Calculated properties

When CdTe (F-43m) is measured, the volume is 34.01 Å³/atom (diffraction). wurtzite CdTe (P63mc) was studied in LDA, where its volume equals 32.6 Å³/atom.

Within PBEsol, RbCN (R3m) is found to have a volume of 21.2 Å³/atom.

Within MACE-MPA-0 (machine-learned potential), Sc4Ir2CoNi (R-3m) (1 + 1 superlattice) is found to have a volume of 16.4 Å³/atom.

Within MACE-MPA-0 (machine-learned potential), CoAu2Ni2 (I4mm) is found to have a volume of 13.9 Å³/atom.

LuHfMnNi2 (Pmmn) (2 + 2 superlattice) was studied in PET-OMat-S (machine-learned potential), where its volume equals 16.3 Å³/atom.

Experiment gives WB2 (P6/mmm) a volume of 8.03 Å³/atom (diffraction). WB2 (R-3m) was studied in r2SCAN, where its volume equals 9.1 Å³/atom.

In experiments on SrGeO3 (C2/c), the volume is 15.91 Å³/atom (293 K, diffraction). SrGeO3 (Pm-3m) was studied in rigid-ion Morse (force field), where its volume equals 11.2 Å³/atom.

Experiment gives GaPO4 (P3121) a volume of 12.60 Å³/atom (173 K, diffraction). GaPO4 (I-4) was studied in HSE06, where its volume equals 15.4 Å³/atom.

Within HSE06+D3, TiPt2S6 (R-3) is found to have a volume of 19.5 Å³/atom.

ordered Zn0.5Cd0.5CN2 (P-3m1) (3 + 3 superlattice) was studied in BEEF-vdW, where its volume equals 12.6 Å³/atom.

Within HISS, Mn2FeIr2CoAlGa (P-4m2) (2 + 2 superlattice) is found to have a volume of 13.8 Å³/atom.

Sc4SbAsS2 (R-3m) (1 + 1 superlattice) was studied in HSE12s, where its volume equals 20.0 Å³/atom.